Within HSE06, an isolated sheet of tungsten disulfide (space group P63/mmc) (1-layer-thick film) is found to have a calculated band-gap energy of 2.43 eV. In experiments on WS2 (monolayer, P63/mmc), the optical gap is 2.01 eV (monolayer, 295 K, photoluminescence).
The (10-10) surface of CaGa2 (space group P63/mmc) (7.8 Å film) was studied in LDA, where its E_vac − EF equals 4.60 eV.
Within PBE+D3(BJ), a selenium-on-sulfur substitution (Se_S) (site 5 of 6) in WMoS3Te (space group P3m1) (substituted fraction x = 1/18) is found to have a calculated E_gap (HOMO-LUMO) of 0.000 eV.
Within PBE+SOC, K4I3Cl (space group Pm-3m) is found to have an average volume per atom of 43.1 Å^3/atom.
Mg2CdZnO4 (space group Pm) was studied in r2SCAN (remark: doubtful), where its harmonic mean of the directional hole effective masses equals 1.230 m_e.
A sheet of orthorhombic PdS2 (space group Pbca) (4 layers) was studied in rVV10, where its cleaving energy equals 0.52 J m-2.
A (110) film of PbBi (about 12 Å thick ({100} on the underlying cubic axes), with Ga for the outermost Pb) was studied in PBEsol, where its mean distance to the closest neighbouring atom equals 3.270 angstrom, its thickness between the outermost atoms equals 9.186 angstrom and its nearest-neighbour distance from a substitution site to the rest of the slab equals 3.230 angstrom.
CsRbPtI6 (space group F-43m) was studied in PBEsol, where its average volume per atom equals 39.3 Å^3/atom.
A (110) film of CoNiAl2 (about 10 Å thick, with Cu for the outermost Al) was studied in r2SCAN (remark: doubtful), where its E_vac − EF equals 4.78 eV.
Nb2Se3 (space group P21/m) was studied in PET-OMAD-S (machine-learned potential), where its enthalpy of formation equals -0.90 eV per atom.
Within r2SCAN, the (001) face of NbCrP (space group Pnma) (3.7-Å-thick slab) (remark: doubtful: it includes the strain energy of another functional's geometry) is found to have a surface energy of 2.57 J m-2.
Within PBEsol, a neutral tantalum vacancy (V_Ta) (next to 5 Al, 7 Cu and 4 Ta) in TaCuAl (space group Amm2) (relative to the pure elements, supercell of 36 atoms) is found to have a formation energy of 3.11 eV.